First-principles data

- Cd3SSeTe (space group #156): GGA-PBE (remark: doubtful) second-order elastic constant C44 11.22 GPa, ν_H 0.380
- zinc blende HgSe (space group #216): r²SCAN cell parameter a 6.193 Å, D_calc 7.818 g/cm³, nearest-neighbor distance averaged over all atoms 2.682 Å, smallest interatomic separation 2.682 Å [lab value: a = 6.07 Å (zinc blende, 300 K), density 8.25 g/cm³ (sphalerite)]
- AuSbTe2 (space group #160), point defect Ag_Au, 1 in 7: PBE+D3(BJ) cell parameter a 4.165 Å, length of lattice vector c 21.25 Å, average nearest-neighbor distance at the 6-coordinate dopant site 2.865 Å, change in average atomic volume 0.302 %
- wurtzite GaP (space group P63mc), (11-20) surface, 3.9 Å film: GGA-PBEsol calculated E_gap 1.94 eV [lab value: GaP (P63mc): band gap 2.19 eV (nanostructure, film, 10 K, photoluminescence excitation)]
- Sn (space group P63/mmc), (0001) surface, 3.8 Å film, hydrogen-capped: GGA-PBEsol E_vac − E_VBM 4.91 eV
- Sc2Co (1 0 1) (space group #140), 4.2 Å film: SevenNet-l3i5 (machine-learned potential) specific surface energy 0.84 J/m2
- Al4P3N, sheet: DFT-LDA CBM depth below vacuum 4.20 eV
- MgZnO2 (space group #115): SevenNet-0 (machine-learned potential) bulk modulus 121 GPa
- double perovskite Cs2AgInBr6, point defect V_In^{0}, 40-atom cell: HSEsol calculated HOMO-LUMO energy gap ΔE_HL 0.000 eV, cell spin magnetic moment 1 Bohr magnetons, highest spin magnetic moment among all atomic sites 0.098 Bohr magnetons
- GeCrTe3, 2D slab: HSE E_vac − E_VBM 5.24 eV
- BiSb3Se2Te4 (space group #8): PET-OMAD-S+D3(BJ) (machine-learned potential) mean atomic volume 28.5 Å^3/atom
- TiSn2Se6 (space group #148): GGA-PBE near-Fermi-level density of states (DOS, window half-width ≈ 0.2 eV) 0.437 states/eV per atom
- Hf2CH (space group #166): GGA-PBEsol mean atomic volume 12.0 Å^3/atom
- MnSe (space group #166), point defect N_i^{0}, 28-atom cell: GGA-PBEsol (remark: doubtful: the moment doesn't fit the electron count, so bands are partly filled on this k-mesh) cell spin magnetic moment 0.852 Bohr magnetons, highest spin magnetic moment among all atomic sites 4.048 Bohr magnetons
- InGa3Se3S (space group P3m1), neutral Se vacancy (site 1 of 3), 32-atom cell, from the pure elements: PBE+D3(BJ) energy of formation 2.99 eV
- Mo4S3Se5 (space group #6): GW (G₀W₀@PBE) calculated E_gap 1.15 eV
- Sn2GeSi (11-20) (space group #160), 8.6 Å film, hydrogen-capped: RPBE E_vac − E_VBM 4.60 eV
- Ni2CuZn3 (space group #123): MACE-MPA-0 (machine-learned potential) (remark: without LO-TO splitting) highest phonon wavenumber at q = 0 (without LO–TO splitting) 225 1/cm
- Cr2TiS4 (0 0 1) (space group #12), 15.8 Å film: GGA-PBEsol calculated E_gap 0.00 eV
- SnPtS4 (space group P2/m), sheet, 1 layer: PBE+D3(BJ) nearest-neighbor distance averaged over all atoms 2.428 Å, distance between the outermost atomic planes 2.827 Å, cell parameter a 3.603 Å, b-axis length 6.224 Å
- MoReS4 (space group #8): PBE+D3(BJ) average interlayer distance d 6.006 Å
- SiGe (space group #186), point defect V_Ge^{0} (site 2 of 2), 32-atom cell, Si-rich: GGA-PBEsol energy of formation 2.39 eV
- AgCoO2 (space group #166): PET-MAD-S 1.6 (machine-learned potential) mean atomic volume 10.8 Å^3/atom
- CdHg3Zn2Te6 (space group #1): PBE+D3 (remark: doubtful: it includes the strain energy of another functional's geometry) ΔE_f -0.25 eV per atom
- Li2MnFeV2O8 (space group #12): MACE-MPA-0 (machine-learned potential) transverse acoustic velocity v_T in polycrystalline form 3.284 km/s, elastic Debye temperature θ_D 479.1 K
- rutile WO2 (space group P42/mnm), (100) surface, 5.0 Å film: BLYP calculated E_gap 0.00 eV
- Bi3SbSe4Te2, sheet: PET-MAD-S 1.6 (machine-learned potential) ΔE_f -0.30 eV per atom
- GeSe2 (space group I-42d): GGA-PBE mean atomic volume 29.4 Å^3/atom
- IrNi2Cu (space group #47): GGA-PBEsol cell parameter a 2.578 Å, b-axis length 3.557 Å, length of lattice vector c 5.086 Å, D_calc 13.29 g/cm³, nearest-neighbor distance averaged over all atoms 2.538 Å, smallest interatomic separation 2.537 Å
- SnBiSbTe4 (space group #160), 2D slab, 2 layers: rev-vdW-DF2 nearest-neighbor distance averaged over all atoms 3.094 Å, distance between the outermost atomic planes 25.16 Å, average interlayer distance d 13.97 Å
- clinopyroxene MgGeO3 (0 0 1) (space group #15), 10.2 Å film: GGA-PBEsol (remark: doubtful) smallest interatomic separation 1.721 Å
- LaNiBN (space group P4/nmm), (100) surface, 3.8 Å film: r²SCAN (remark: doubtful: it includes the strain energy of another functional's geometry) specific surface energy 1.56 J/m2